Computed values

formula, space group, case, functional, remark, result, expt.
TiIrCo2, #123, "zirconium atom occupying a titanium lattice site, 1 out of 8", MVS, -, "near-Fermi-level density of states (DOS, window half-width ≈ 0.4 eV) 1.187 states/eV per atom", -
CaMgGe, #129, -, HSE12s, doubtful, hole eff. mass (directional harmonic avg.) 0.223 m₀, -
MnNi6Ga, #123, -, optPBE-vdW, -, "near-Fermi-level density of states (DOS, window half-width ≈ 0.4 eV) 1.039 states/eV per atom; spin polarization ratio near the Fermi energy -0.74 %; maximum spin magnetic moment on a single atom 3.137 μ_B", -
(100) Bi2Se2Te surface, #71, thickness t = 10.6 Å, HISS+SOC, -, calculated lowest direct band-gap energy E_dir 0.411 eV, "bulk Bi2Se2Te (alloy, R-3m): band gap = 0.25 eV (ARPES at 10-80 K)"
PdAu2Zn6, C2/m, "(100) surface, 8.3 Å film", DFT-PBEsol, -, work function Φ 4.32 eV, -
Ca3Ta3WN7Cl, #8, near configuration, hybrid DFT (HSE06), -, "near-Fermi-level density of states (DOS, window half-width ≈ 0.4 eV) 0.287 states/eV per atom", -
SrGe2As2, -, "neutral germanium-site vacancy in a sheet, cell size N_atoms = 35", DFT (r2SCAN), doubtful, ionisation energy 5.08 eV, -
NbS, P3m1, "Ba substituting for Nb, 1 in 18", MACE-MPA-0 (machine-learned potential), -, ΔE_sub 2.45 eV, -
Al6BAs7, #160, "lead atom occupying an aluminum lattice site (site 2 of 6), 1 out of 24", DFT (r2SCAN), "doubtful: the moment doesn't fit the electron count, so bands are partly filled on this k-mesh", calculated largest energy gap near the Fermi level 0.395 eV; calculated E_gap (HOMO-LUMO) 0.000 eV, -
LiScTi2O6, R3, "neutral Li vacancy, 40-atom cell, from the pure elements", hybrid DFT (HSE06), doubtful: it includes the strain energy of another functional's geometry, formation enthalpy 6.25 eV, -
Y2RuIr3Si4, #115, "tin atom occupying a silicon lattice site (site 2 of 3), 1 out of 16", hybrid DFT (HSE06), -, "near-Fermi-level density of states (DOS, window half-width ≈ 0.4 eV) 0.381 states/eV per atom", -
Ca5ZnO6, #12, "bismuth atom occupying a zinc lattice site, 1 out of 4", DFT (r2SCAN), -, ΔE_sub 3.34 eV, -
PdPt4Ag3, #38, -, PET-OMAD-S (machine-learned potential), -, bulk modulus B 188 GPa, -
(110) NaNiO2 surface, #14, thickness t = 11.7 Å, r²SCAN+rVV10, -, surface energy σ 1.54 J/m2, -
MnCo2CuN, #10, -, hybrid DFT (HSE06), -, "near-Fermi-level density of states (DOS, window half-width ≈ 0.4 eV) 0.180 states/eV per atom; spin polarization ratio near the Fermi energy -53.21 %; maximum spin magnetic moment on a single atom 3.591 μ_B", -
MgPdAg4Au2, #69, -, EAM (force field), -, average volume per atom 17.1 Å3/atom, -